Computed values

Q: What does r2SCAN give for rhombohedral TiGa<sub>2</sub>In<sub>2</sub>N<sub>5</sub> [R3m, rhombohedral]?
A: The atomic volume is 13.2 A^3/atom.

Task: estimate the LDA result for Ga2AlPAs2 [I-4m2].
Answer: atomic volume 21.6 A^3/atom

Q: What does Stillinger-Weber (force field) give for HgZn4SeTe4 [R3m]?
A: The C<sub>44</sub> is 20.18 GPa, the Hill-averaged Poisson ratio is 0.333, the longitudinal sound velocity v<sub>l</sub> (polycrystalline) is 3.598 km s⁻¹, the transverse sound velocity v<sub>t</sub> of the polycrystalline aggregate is 1.801 km s⁻¹ and the Debye characteristic temperature from elastic data is 197.8 K.

Q: What does HSE06 give for TaNb2W3 [P4/mmm]?
A: The enthalpy of formation is -0.04 eV per atom.

Q: What does MACE-MPA-0+D3(BJ) (machine-learned potential) give for monoclinic Al<sub>2</sub>S<sub>3</sub> [C2/m, monoclinic] (-3% (001) biaxial strain) (remark: without LO-TO splitting)?
A: The highest optical phonon frequency at Γ is 557 cm-1.

Q: What does HSE06+BSE give for monoclinic MgSr<sub>5</sub>S<sub>6</sub> [C2/m, monoclinic] (+2.4% axial strain along [010] at fixed cross-section)?
A: The refractive index at 589 nm including excitonic effects is 2.369.

Task: estimate the PBEsol result for trigonal Al<sub>2</sub>In<sub>4</sub>As<sub>3</sub>P<sub>3</sub> [P3m1, trigonal].
Answer: direction-averaged hole mass m<sub>h</sub> (harmonic mean) 0.171 m0, Voigt–Reuss–Hill shear modulus 32.23 GPa, aggregate Young's modulus Y (VRH) 83.20 GPa, C<sub>11</sub> 112.8 GPa and C<sub>12</sub> 47.93 GPa

Q: What does MS0 give for CdZnSeTe [I212121] (at 6 GPa)?
A: The calculated lowest direct bandgap is 1.189 eV.

Q: What does MS-B86bl give for orthorhombic Ni<sub>2</sub>YGeAs [Fmm2, orthorhombic]?
A: The atomic volume is 15.8 A^3/atom.

Task: estimate the PBEsol result for tetragonal Zr<sub>2</sub>Si [I4/mcm, tetragonal] (+1.6% (001) biaxial strain).
Answer: lowest optical phonon frequency at Γ (imaginary shown as negative) 143.3 cm-1

Q: What does PET-OMAD-S+D3(BJ) (machine-learned potential) give for monoclinic Pt<sub>2</sub>ZrS<sub>2</sub>Se<sub>4</sub> [Cm, monoclinic]?
A: The Voigt–Reuss–Hill shear modulus is 27.34 GPa, the aggregate Young's modulus Y (VRH) is 70.22 GPa and the Hill-averaged Poisson ratio is 0.284.

Task: estimate the PBEsol result for hexagonal GaAl<sub>3</sub>Ag<sub>6</sub>Sr<sub>2</sub> [P-6m2, hexagonal].
Answer: maximum phonon frequency at Γ (simulation cell) 289.7 cm-1 and formation energy referenced to the P6/mmm phases of SrAg<sub>3</sub>Ga<sub>2</sub> and SrAg<sub>3</sub>Al<sub>2</sub> 0.757 meV atom⁻¹

Q: What does r2SCAN give for tetragonal Mg<sub>5</sub>S<sub>4</sub>Te [I-4m2, tetragonal] (-1% (001) biaxial strain)?
A: The lattice constant a is 4.099 Å, the length of lattice vector c is 29.14 Å, the volumetric mass density is 2.559 g/cm3, the average nearest-neighbor distance is 2.492 Å, the shortest S–neighbor distance in the first coordination shell is 2.462 Å and the maximum first-shell bond length around sulfur is 2.474 Å.

Task: estimate the LDA result for tetragonal GaTiSc<sub>2</sub>C [P4/mmm, tetragonal].
Answer: electronic DOS in a window of about ±0.2 eV centered on the Fermi energy 0.457 states/eV per atom

Q: What does LDA give for hexagonal Sc<sub>4</sub>CdC<sub>2</sub>S [P-6m2, hexagonal]?
A: The electronic DOS in a window of about ±0.2 eV centered on the Fermi energy is 0.641 states/eV per atom.

Task: estimate the HSE06 result for monoclinic AgMgSe<sub>2</sub>O<sub>6</sub> [C2/m, monoclinic].
Answer: electronic DOS in a window of about ±0.4 eV centered on the Fermi energy 0.170 states/eV per atom

Q: What does LDA give for cubic WYBaNaO<sub>6</sub> [F-43m, cubic]?
A: The enthalpy of formation is -3.03 eV per atom.

Q: What does mBEEF give for orthorhombic Ba<sub>4</sub>SeTe<sub>3</sub> [Cmmm, orthorhombic] (remark: doubtful)?
A: The CBM effective mass is 0.43 m0.

Q: What does r2SCAN give for trigonal NbHfYO<sub>6</sub> [P-31c, trigonal]?
A: The CBM effective mass is 1.62 m0.

Task: estimate the r2SCAN result for orthorhombic PtNiCoFe [Pmmm, orthorhombic].
Answer: electronic DOS in a window of about ±0.4 eV centered on the Fermi energy 0.560 states/eV per atom, DOS spin polarization near E<sub>F</sub> -49.57 %, maximum phonon frequency at Γ (simulation cell) 272.8 cm-1, highest spin moment of any atom 3.221 μB and formation energy referenced to the P4/mmm phases of FeCoNi<sub>2</sub> and FeCoPt<sub>2</sub> -23.00 meV atom⁻¹

Task: estimate the r2SCAN result for tetragonal Hf<sub>2</sub>Lu<sub>2</sub>O<sub>5</sub>Se<sub>2</sub> [I4/mmm, tetragonal].
Answer: atomic volume 16.8 A^3/atom

Q: What does vdW-DF-C09 give for MgTaPt2 [P4/mmm]?
A: The electronic DOS in a window of about ±0.2 eV centered on the Fermi energy is 0.380 states/eV per atom and the mean magnitude of the group velocity on the Fermi surface is 6.329 10⁵ m/s.

Q: What does PBEsol+DMFT give for rhombohedral Ir<sub>3</sub>Nb [R-3m, rhombohedral]?
A: The largest lasting magnetic moment of any d shell in the paramagnetic regime is 0.049 μB, the largest unscreened (instantaneous) d-shell local moment is 1.690 μB and the m*/m<sub>band</sub> is 1.011.

Q: What does HSE12s give for half-Heusler PtMgSb (remark: without LO-TO splitting)?
A: The highest optical phonon frequency at Γ is 242 cm-1.

Task: estimate the HISS+SOC result for orthorhombic Au<sub>2</sub>LiCsF<sub>8</sub> [Imm2, orthorhombic].
Answer: atomic volume 18.5 A^3/atom

Q: What does r2SCAN+rVV10+SOC give for rhombohedral CsCl<sub>3</sub> [R-3m, rhombohedral] (remark: doubtful)?
A: The CBM effective mass is 0.98 m0.

Task: estimate the MVS result for orthorhombic GaInS<sub>2</sub>Se [Cmc2<sub>1</sub>, orthorhombic].
Answer: CBM effective mass 0.30 m0

Task: estimate the PBEsol result for V3Ru [Fm-3m].
Answer: electron-phonon coupling parameter 0.235 and electronic mean free path at T = 300 K 12.59 nm

Task: estimate the PBEsol result for orthorhombic CaCs<sub>2</sub>I<sub>3</sub>Cl [Immm, orthorhombic].
Answer: enthalpy of formation -1.91 eV per atom

Q: What does rev-vdW-DF2 give for GaS [R-3m]?
A: The enthalpy of formation is -0.73 eV per atom.
As measured, GaS (P63/mmc) has a formation enthalpy of -210 kJ/mol, or -1.088 eV/atom (298 K).

Q: What does M06-SX give for B3 BeS (ε_[001] = +1%, uniaxial)?
A: The atomic volume is 14.3 A^3/atom.

Task: estimate the PBEsol result for rhombohedral HfGeS<sub>2</sub> [R-3m, rhombohedral].
Answer: direction-averaged ρλ 13.45 10⁻¹⁶ Ω m², ab-plane ρ × λ 11.46 10⁻¹⁶ Ω m², ρλ along the c-axis 20.62 10⁻¹⁶ Ω m² and Hill-averaged Poisson ratio 0.325